Bi10Te3 in R-3m; DFT-r2SCAN; volume-normalized absorption cross-section of a small spherical particle in water, averaged over λ = 400–700 nm 7.2 μm² per μm³
CoP2O7 in P2_1/c, #14; PBEsol+DMFT at 600 K with no U on the anions, paramagnetic, from the conductivity under 0.5 eV (remark: as a metal, which may be false); DMFT plasma energy from the partial conductivity sum rule with a cutoff of 0.5 eV 1.16 eV
Bi3TiNbO9 (bismuth titanium niobium oxide) in P2_1, #4; r2SCAN+rVV10; bulk elastic modulus 88 GPa
HgTeI in C2/m; r2SCAN+rVV10; static dielectric constant κ 16.4
Ba2HoTaO6 in I4/m, gap: HSE06, wavelength: 589, thickness: 500; r2SCAN with independent particles and HSE06's gap; spread of the absorption onset energy E_onset between polarisations 0.02 eV; abs. coeff. (589 nm) 0.00 per μm; photovoltaic efficiency limit for an absorber thickness of 500 nm 0.0 %; IPA optical dielectric constant 4.05; reciprocal dispersive power 37.0
Hf3SnO8 (hafnium tin oxide) in P-1, #2, (1 0 1) facet; DFT-r2SCAN; surface formation energy 1.42 J/m²
Pd2SbTe in P-6m2, #187; DFT-r2SCAN; D_calc 9.02 g/cc; energy relative to competing phases 6 meV per atom; energy of cohesion 3.64 eV per atom; total density of states (TDOS) at E_F 0.49 per eV per atom
Mn3Sn2Ge (manganese tin germanide) in P6/mmm, #191; DFT-r2SCAN; magnetization 0.81 T; absolute DOS spin polarization at E_F 26 %; min(E_non-FM) − E_FM 7 meV per magnetic atom
Pr-Ni-Cd compound Pr2Ni2Cd in P4/mbm, #127; linear response in r2SCAN; λ_ep 0.47
MnCo6As4 (manganese cobalt arsenide) in P-6m2, #187; DFT-r2SCAN (remark: the magnetic order is undecided); total magnetic moment per atom 0.68 μB per atom
Ta2Se9 (tantalum selenide) in P-1, #2; r2SCAN+rVV10; total magnetic moment per atom 0.00 μB per atom
Li2ZnSiTe4 in I-42m, #121, temperature: 300, mass of: Li, mass: 63.5; Boltzmann equation in r2SCAN, with Li's mass set to 63.5; orientation-averaged phonon thermal conductivity at 300 K from the Boltzmann transport equation using r²SCAN and a modified mass for one element 3.41 W/(m K); lattice thermal conductivity along the most conductive direction at 300 K (BTE, r2SCAN, atomic mass of one element changed) 4.08 W/(m K); lowest directional κ_L at 300 K (r2SCAN, phonon BTE, mass of one element altered) 2.07 W/(m K); κ_L,max/κ_L,min at 300 K (r²SCAN, BTE, mass of one element modified) 1.97; κ_lat (avg., isotopically pure, 300 K, r2SCAN-BTE, mass of one element modified) 3.52 W/(m K); mean phonon Γ/ω at 300 K (r2SCAN BTE, atomic mass of one species altered) 1.32 %
skutterudite Sn3Ir2Te3 in R-3, #148; HSE06, with r2SCAN's spin-orbit correction; calculated photodiode E_g 1.10 eV
Ca-W-Al compound CaW2Al4 in I4/mmm, #139, (1 0 1) facet; DFT-r2SCAN; surface formation energy 1.76 J/m²
tau-Mo2Co21B6; DFT-r2SCAN; D_calc 8.81 g/cc; energy relative to competing phases 31 meV per atom; energy of cohesion 5.22 eV per atom; total density of states (TDOS) at E_F 0.76 per eV per atom
K3GaP2 (potassium gallium phosphide) in Ibam, #72; DFT-HSE06; formation energy from the elements -0.47 eV per atom
RbK2Ho(PO4)2 in P-3m1, #164; DFT-r2SCAN; D_calc 4.05 g/cc; energy relative to competing phases 0 meV per atom
Ni4Ta2O9 in P-3c1, (10-11) surface; r2SCAN+U; surface formation energy 1.27 J/m²
Co5Al8 in I-43m; DFT-r2SCAN; bulk elastic modulus 150 GPa
CdAlSbTe in R3m, #160; r2SCAN+rVV10; formation energy from the elements -0.36 eV per atom
Mg2SiO4 in P-3m1, #164; DFT-r2SCAN; cell volume per atom 10.4 A^3/atom; vs lab value: Mg2SiO4 (Pnma): volume = 10.37 Å³/atom (diffraction)
Mg-Cu-Zn compound Mg2Cu3Zn in R-3m, #166; DFT-r2SCAN; total magnetic moment per atom 0.00 μB per atom
BaZnBiF (barium zinc bismuth fluoride) in P4/nmm, #129; r2SCAN+rVV10; cell volume per atom 24.6 A^3/atom
Y3Ge3Si2 in P-62m, #189; DFT-r2SCAN; bulk elastic modulus 80 GPa